Formula & Space group & System & Functional & Remark & Result & experiment \\
\hline
ordered KCaAs0.5P0.5 & P4mm, #99 & - & DFT-LDA & without LO-TO splitting & ω_max(Γ) 256 1/cm & - \\
Sb2SiO5 & Imm2, #44 & - & MACE-MPA-0 (machine-learned potential) & doubtful: it includes the strain energy of another functional's geometry & heat of formation -1.5 eV atom⁻¹ & - \\
Tl2TeI6 & Fm-3m & - & HSE06@PBE & - & theoretical band gap 1.8 eV & Tl2TeI6 (P21/c): optical gap = 1.47 eV (optical) \\
rock-salt TiN & Fm-3m & - & rev-vdW-DF2 & - & density of electronic states g(E) within roughly 0.2 eV on either side of the Fermi level 0.418 states/eV per atom; average v_F 7.091 10⁵ m/s & - \\
ordered YGaAl0.5In0.5N3 & P1, #1 & +1.5% strain along [001], no Poisson relaxation & PET-OMAD-S (machine-learned potential) & - & E(ε) − E(0) 2.092 meV atom⁻¹; longitudinal stress in uniaxial tension (+) or compression (−) 3.260 GPa & - \\
SrPbTi2O6 & Pmm2, #25 & (010)-plane biaxial strain: -2.25%, cell clamped out of plane & DFT (PBEsol) & - & E(ε) − E(0) 13.80 meV atom⁻¹; average in-plane stress (σ_xx + σ_yy)/2 (tensile > 0) -8.383 GPa & - \\
GeSi2 & I-4m2 & - & DFT (PBE) & - & Θ_D (elastic) 497.6 K & - \\
Pt2ZnCoO4 & P2/m, #10 & -1% equibiaxial strain in (100) & DFT (PBEsol) & - & theoretical band gap 0.0 eV & - \\
monoclinic InSe & C2/m & - & SevenNet-0+D3(BJ) (machine-learned potential) & doubtful: it relaxed to a cell whose proportions differ from the given one's by over 8% & softest optical mode frequency at q = 0 (negative if unstable) 31.76 1/cm & - \\
GeBiSbTe4 & C2/m, #12 & -0.8% equibiaxial strain in (001) & DFT (PBEsol) & - & V/N 29 Å3/atom & - \\
ordered Ta0.5Nb0.5C & R-3m, #166 & - & DFT (PBEsol) & - & lattice parameter a 3.142 angstrom; cell length c 15.41 angstrom; ρ_calc 11.26 g/cm^3; ⟨d_NN⟩ 2.217 angstrom & - \\
HfTiVN3 & I4mm, #107 & - & PET-OMat-S (machine-learned potential) & - & Hill shear modulus 135.8 GPa; E_Hill 344.7 GPa; elastic modulus C11 461.2 GPa; elastic modulus C12 206.1 GPa; elastic modulus C13 108.6 GPa; elastic modulus C33 473.2 GPa & - \\